- Ru₄NiAl₅ (C2/m): PBEsol volume 13 Å³/atom
- NbW₃S₄Se₄ (Imm2), +3% uniaxial strain along [001]: r2SCAN+D3(BJ) volume 20 Å³/atom
- ordered Sc₂In₀.₅Ga₀.₅N (P6̄m2): LDA volume 16 Å³/atom
- cubic double perovskite barium magnesium tungstate: HSE06 volume 13 Å³/atom [experiment: volume 13.35 Å³/atom (diffraction)]
- BeNa₂GeO₄ (I4̄): r²SCAN volume 11 Å³/atom
- AgZnIn2 (R-3m), +2.4% biaxial strain in the (0001) plane: PBEsol volume 21 Å³/atom
- CoGaGe (Pnma): BEEF-vdW volume 15 Å³/atom
- ordered Sr₀.₅Ca₀.₅PbSe₂ (Imma): PBEsol volume 28 Å³/atom